{"formula": "cubic diamond (C)", "case": "-2% biaxial strain in the (001) plane", "experimental value": "unstrained C (diamond, Fd-3m): electron mass 0.386 m_e (single crystal, conductivity, time-resolved cyclotron resonance)", "xc": "DFT-PBEsol", "electron effective mass m* [m₀]": 0.39}
{"formula": "ordered Ge1.5Si1.5N4", "sg": "Pm, no. 6", "case": "-3% biaxial strain in the (001) plane", "xc": "PET-MAD-S 1.6+D3(BJ) (machine-learned potential)", "strain energy per atom [meV per atom]": 28.01, "average of the two in-plane principal stresses (tension taken as positive) [GPa]": -13.72}
{"formula": "SbPbPO6", "sg": "P312, no. 149", "xc": "DFT-PBE", "lowest ω_opt(Γ) (< 0 if imaginary) [1/cm]": 76.55}
{"formula": "VO2", "sg": "P42nm, no. 102", "experimental value": "VO2 (P21/c): volume 9.84 Å³/atom (diffraction)", "xc": "PBEsol+U", "remark": "not the ground state; doubtful: the cell isn't fully relaxed", "atomic volume [Å³ per atom]": 10.0}
{"formula": "rock-salt YS", "sg": "Fm-3m, no. 225", "case": "at 4.5 GPa", "experimental value": "YS (Fm-3m) at ambient pressure: volume 20.65 Å³/atom (diffraction)", "xc": "WC", "atomic volume [Å³ per atom]": 19.7}
{"formula": "ordered GaTe0.5Se0.5", "sg": "R3m, no. 160", "experimental value": "GaTe0.5Se0.5 (alloy, monoclinic, C2/m): band gap 1.8 eV (nanostructure, photoluminescence)", "xc": "GW (G0W0 from PBEsol)", "calculated energy band gap [eV]": 0.62}
{"formula": "CsCl-type CoFe", "case": "at 4.5 GPa", "experimental value": "CoFe (Pm-3m) at ambient pressure: saturation moment per atom 2.4 μB (nearly complete atomic order)", "xc": "DFT (LDA)", "net magnetic moment μ [μB per atom]": 2.12}
{"formula": "PtNiSi", "sg": "F-43m, no. 216", "xc": "SevenNet-l3i5 (machine-learned potential)", "ΔEf [eV per atom]": -0.63}